Simulation summary

Q: What does DFT-LDA give for Ba2 O6 Sc1 Ta1 (space group P4/mmm)?
A: The energy of formation is -3.5 eV per atom.

Task: estimate the vdW-DF-cx result for yttrium titanium tantalate (space group P-31c) (remark: doubtful).
Answer: hole mass (harmonic mean over directions) 1.727 m_e

Q: What does PET-OMAD-S (machine-learned potential) give for Ba1 Sb2 Zn1 (space group P4/nmm)?
A: The energy of formation is -0.6 eV per atom.

Task: estimate the r²SCAN result for B1 Fe6 P2 (space group P-62m) (ferromagnetic order).
Answer: density of states within about 0.2 eV of the Fermi level 0.553 states/eV per atom, spin polarisation near the Fermi level -49.87 % and largest spin moment on one atom 2.398 μB

Experimentally, MgSb2O6 (P42/mnm) has a volume of 10.97 Å³/atom (diffraction).
Q: What does SCAN give for magnesium antimonate (space group P-421m)?
A: The volume is 11 Å³ per atom.

Q: What does r2SCAN+rVV10 give for Ta2 Te8 V1 W1 (space group P3m1) (remark: doubtful)?
A: The net moment is 0.1 μB per atom.

Q: What does HSE06+D3 give for H3 Se2 (space group P1) (4 GPa)?
A: The computed smallest direct gap is 3.422 eV and the hole mass (harmonic mean over directions) is 0.816 m_e.

Q: What does MACE-MPA-0 (machine-learned potential) give for Mn8 Re1 W3 (space group P3m1)?
A: The shear modulus (Hill average) is 103.4 GPa, the Young's modulus (Hill average) is 272.5 GPa, the elastic constant C11 is 390.4 GPa, the elastic constant C12 is 177.8 GPa, the elastic constant C13 is 179.4 GPa and the elastic constant C33 is 387.7 GPa.

Task: estimate the GGA-PBEsol result for Nb6PdGa (space group P3).
Answer: volume 17 Å³ per atom

Q: What does r²SCAN give for Ga1 Pt2 Sn1 (space group Fdd2)?
A: The bulk modulus is 139 GPa.

Q: What does HLE16 give for C5H5ClISb (space group P21/m)?
A: The hole mass (harmonic mean over directions) is 1.428 m_e.

Q: What does HSE06@PBE give for CaPbSn2O6 (space group Fm-3m)?
A: The computed band gap is 3.4 eV.